Simulation summary

When Nb4B2SnP (P-6m2) is calculated with WC, the volume is 15.0 Å³/atom. When CIN (R3m) (under 2 GPa) is calculated with rVV10, the volume is 21.9 Å³/atom. We ran BEEF-vdW on Ga2AlAsSb2 (P3m1) (+0.75% strain applied along the [0001] axis) and found that its volume is 28.6 Å³/atom. We ran DFT (PBEsol) on dimolybdenum nitride (R-3m) (under 2 GPa) and found that its volume is 11.7 Å³/atom. Experimentally, Mo2N (I41/amd) at ambient pressure has a volume of 11.76 Å³/atom (diffraction).